formula & space group & case & theory & remark & result & measured \\
\hline
c-BP & - & - & LDA & - & volume 11.3 Å³/atom & volume = 11.77 Å³/atom (diffraction) \\
B11 TiAu & P4/nmm & (100) surface, 9.9 Å film & r²SCAN & - & density of states within about 0.2 eV of the Fermi level 0.806 states/eV per atom & - \\
SnPtO4 & Cmmm & (100) slab, 9.8 Å film & r²SCAN & - & work function 7.38 eV & - \\
PtSeTe & P-3m1 & neutral Pt vacancy (next to 6 Te), 36-atom cell & rVV10 & - & density of states within about 0.4 eV of the Fermi level 0.449 states/eV per atom & - \\
CuTa2O6 & Immm & Li at the Cu position (site 2 of 2), 1 in 4 & GGA-PBEsol & - & net spin moment of the cell 1.905 μB; largest spin moment on one atom 0.552 μB & - \\
Al2GeSiO7 & Cc & neutral Ge-on-Si antisite defect, 44-atom cell, from the pure elements & LDA & doubtful: it includes the strain energy of another functional's geometry & defect formation energy 3.50 eV & - \\
Sn2SSe3 & P2/m & sheet, 2 layers & rev-vdW-DF2 & - & ionization energy 6.18 eV & - \\
PdAg4Sn & - & (100) film, about 9 Å thick (on the ordered crystal's own axes), with Au for the outermost Ag & LDA & doubtful & density of states within about 0.2 eV of the Fermi level 0.264 states/eV per atom & - \\
V6FeIr & Pm-3 & - & GGA-PBEsol & - & calculated band gap 0.00 eV & - \\
ScRuIn & I4mm & - & r²SCAN & - & energy of formation -0.52 eV/atom & - \\
Pb2Sb2O4ICl & Amm2 & - & MS0 & - & mean electron mass 0.43 m_e & - \\
CaScB4 & P6/mmm & - & rMS-RPBEl & - & density of states within about 0.4 eV of the Fermi level 0.217 states/eV per atom & - \\
Cu2Al3 & P-3m1 & Na at the Al position (11-fold site), 1 in 27 & r²SCAN & - & density of states within about 0.4 eV of the Fermi level 0.233 states/eV per atom & - \\
Be2HgZnS4 & Cm & neutral Li interstitial, 32-atom cell & rev-vdW-DF2 & - & net spin moment of the cell 0.925 μB; largest spin moment on one atom 0.205 μB & - \\
Zr2Rh2Ag & P4/mbm & (100) slab, 11.2 Å film & r²SCAN & - & mean distance to the nearest neighbour 2.717 Å; distance between the film's outermost nuclei 9.662 Å; shortest distance between two atoms 2.641 Å & - \\
KAs2 & C2/m & Sr substituting for K, 1 in 12 & HSE06 & doubtful: it includes the strain energy of another functional's geometry & substitution energy 0.14 eV & - \\
InAl2AsSb2 & Cm & - & HSE06 & - & lattice constant a 7.498 Å; lattice constant b 4.334 Å; lattice constant c 10.68 Å; density 4.663 g/cm³; mean distance to the nearest neighbour 2.632 Å; mean distance from As to its 4 nearest neighbours 2.606 Å & - \\
IrNiO4 & - & (001)-oriented film, about 10 Å thick (on the ordered crystal's own axes), with N for the outermost O & GGA-PBEsol & - & density of states within about 0.2 eV of the Fermi level 0.613 states/eV per atom; spin polarisation near the Fermi level 0.98 %; largest spin moment on one atom 0.111 μB & - \\
YScAs & P4/nmm & (100) slab, 4.1 Å film & MACE-MPA-0 (machine-learned potential) & - & surface energy 0.96 J/m2 & - \\
RbLiSnCl6 & P312 & - & GGA-PBEsol & - & calculated band gap 3.02 eV & - \\
Hf2NbTe6 & C2/m & free-standing 2D crystal, 2 layers & r²SCAN+D3(BJ) & - & mean distance to the nearest neighbour 2.843 Å; height between the outermost atoms 10.58 Å; mean spacing of the layers 6.995 Å & - \\
Nb2RuTe4 & C2/m & (110) slab, 10.6 Å film & SevenNet-l3i5 (machine-learned potential) & - & surface energy 0.55 J/m2 & - \\
LuAgTe2 & P-421m & (001) surface, 9.2 Å film & r²SCAN & - & surface energy 0.36 J/m2 & - \\
Ru3Co5Si8 & R3 & - & PBEsol+DMFT & - & largest lasting moment of a d shell in the paramagnet 0.303 μB; largest instantaneous moment of a d shell 1.397 μB & - \\
Hf2V2C3 & C2/m & (001) surface, 10.0 Å film & GGA-PBEsol & - & surface energy 2.51 J/m2 & - \\
Y5ZrSb6 & C2/m & (010) slab, 19.3 Å film & r²SCAN & - & work function 3.56 eV & - \\
MgPtPdGe & F-43m & - & GGA-PBEsol & - & density of states within about 0.4 eV of the Fermi level 0.452 states/eV per atom & - \\
Zr4GaN2S & P-6m2 & Bi at the Zr position (site 2 of 2), 1 in 16 & optB88-vdW & - & density of states within about 0.4 eV of the Fermi level 0.393 states/eV per atom & - \\
Sr2TeS & P4/mmm & - & GGA-PBEsol & - & volume 31.7 Å³/atom & - \\
TiMn2Ga3 & Cmmm & - & r²SCAN & - & density of states within about 0.2 eV of the Fermi level 0.509 states/eV per atom; spin polarisation near the Fermi level -22.62 %; largest spin moment on one atom 3.497 μB & - \\
CaPt2GaSi & Cmme & - & GGA-PBEsol & - & density of states within about 0.4 eV of the Fermi level 0.521 states/eV per atom & - \\
NiI3 & R-3 & free-standing 2D crystal, 1 layer & r²SCAN+D3(BJ) & - & work function 5.95 eV & - \\